Ba2AgAuBi2 (P-6m2), (11-20) surface, 7.5 Å film by DFT-PBE → workfunction 3.6 eV
LiAgBi₂O₆ (lithium silver bismuth oxide) (R3) by DFT-PBEsol → average volume per atom 14 Å3/atom
Ir₂Cu intermetallic (I4/mcm), (101) face, 5.3 Å thick layer by PW91 → density of states within about 0.2 eV of the Fermi energy 1.218 states/eV per atom
ordered Hf₀.₅Zr₀.₅C (P4/mmm) by DFT-PBE → average volume per atom 13 Å3/atom
Ba₂TiRuO₆ (barium titanium ruthenium oxide) (P4/mmm) by r²SCAN+rVV10 → density of states within about 0.4 eV of the Fermi energy 0.167 states/eV per atom, near-EF spin polarization -53.63 %, largest local spin magnetic moment μ_spin 1.389 μ_B
ordered NbAs₁.₅P₀.₅ (Cm), (010) face, 10.0 Å thick layer by DFT (r2SCAN) → surface energy σ 1.7 J/m²
Pb₃STe₂ (I4/mmm), (100) face, 4.5 Å thick layer by DFT-PBE (remark: doubtful: it includes the strain energy of another functional's geometry) → surface energy σ 0.1 J/m²
Al₄P₃N (P-43m), Ge_P, 1 out of 12 by DFT (LDA) (remark: doubtful: the moment doesn't fit the electron count, so bands are partly filled on this k-mesh) → net spin magnetisation per cell 0.830 μ_B, largest local spin magnetic moment μ_spin 0.286 μ_B
PbSn₄Se₅ (lead tin selenide) (I4/mmm), (100) face, 8.6 Å thick layer by DFT (r2SCAN) → computed band gap 1.0 eV
MnNiS₂ (manganese nickel sulfide) (R-3m) by DFT (LDA) (remark: doubtful) → density of states within about 0.2 eV of the Fermi energy 0.595 states/eV per atom
Ni (Fm-3m), (111) surface, 7.9 Å film by DFT-PBE → computed band gap 0.0 eV; vs observed: bulk Ni (Fm-3m): band gap 0 eV (a metal, no gap)
GaAlNAs (P3m1), (11-20) surface, 7.0 Å film by DFT-PBEsol → surface energy σ 0.1 J/m²
ZrPtGe2 (Pmn21), (100) surface, 6.1 Å film by DFT-PBEsol → average nearest-neighbour interatomic distance 2.627 Å, z_max − z_min of the slab's atomic positions 4.490 Å, separation of the closest pair of atoms 2.525 Å
face-centered cubic elemental ruthenium, neutral Oᵢ, 27 atoms per supercell, pure elements as reference by MACE-MPA-0 (machine-learned potential) → formation enthalpy 0.5 eV
AlGa3O6 (Cm) by DFT-PBE → computed band gap 2.4 eV; vs observed: Al0.5Ga1.5O3 (alloy, monoclinic beta, C2/m): band gap 5.15 eV (film, XPS energy loss onset)
ordered NiGe₀.₅Si₀.₅ (Pmc2₁), (010) face, 11.5 Å thick layer by DFT-PBE → average nearest-neighbour interatomic distance 2.307 Å, z_max − z_min of the slab's atomic positions 10.09 Å, separation of the closest pair of atoms 2.231 Å
Zr2CoP (P21/m), (010) surface, 5.5 Å film by DFT-PBE → workfunction 3.4 eV
CuMgS₂ (copper magnesium sulfide) (C2/m), (100) face, 10.0 Å thick layer by RPBE → computed band gap 0.0 eV
ordered AlP₀.₂₅Sb₀.₂₅As₀.₅ (I-4), neutral V_As (site 1 of 2), 32 atoms per supercell, pure elements as reference by MS2 (remark: doubtful: it includes the strain energy of another functional's geometry) → formation enthalpy 4.2 eV
ordered Sc₀.₆In₀.₄N (C2/m), (100) face, 9.3 Å thick layer by DFT-PBEsol → electron affinity 3.6 eV
ZnTe (P6422) by DFT-PBEsol → computed largest energy gap near the Fermi level 0.500 eV, computed E_LUMO − E_HOMO 0.500 eV; vs observed: ZnTe (F-43m): band gap 2.3 eV (300 K)
InAl2PAs2 (Cm), (010) surface, 8.1 Å film by PBE+D4 → ionisation energy 5.3 eV
ordered RuGe₀.₅Si₀.₅ (P2₁), neutral V_Si, 32 atoms per supercell, pure elements as reference by r²SCAN+D3(BJ)-ATM (remark: doubtful: it includes the strain energy of another functional's geometry) → formation enthalpy 3.3 eV
CuAl₄ intermetallic (Immm) by DFT (LDA) → density of states within about 0.2 eV of the Fermi energy 0.387 states/eV per atom
RuSe2 (Pnnm), (100) surface, 4.9 Å film by DFT-PBE → workfunction 4.8 eV
WMo2S6 (Cm), sheet, 3 layers by r²SCAN+D3(BJ) (remark: doubtful) → electron affinity 4.4 eV
AgCuI₂ (silver copper iodide) (P2₁/m), atomically thin sheet, 2 layers thick by rSCAN → ionisation energy 5.2 eV
W3MoSe4Te4 (P3m1), neutral W-on-Te antisite (site 2 of 4), 36-atom cell by rev-vdW-DF2 → average nearest-neighbor outward relaxation at the defect site -0.181 Å, maximum host-atom displacement 0.184 Å
WMo₆ intermetallic (C2/m) by WC → density of states within about 0.2 eV of the Fermi energy 0.615 states/eV per atom
ordered Sn₀.₅Ge₀.₅Se (Pmc2₁) by SevenNet-0 (machine-learned potential) (remark: doubtful: it includes the strain energy of another functional's geometry) → ΔHf -0.3 eV/atom
La2YScO6 (Cm), (010) surface, 3.7 Å film by hybrid DFT (HSE06) → electron affinity 1.1 eV
LiAuSn2 (P-3m1) by rev-vdW-DF2 (remark: doubtful: it includes the strain energy of another functional's geometry) → ΔHf -0.2 eV/atom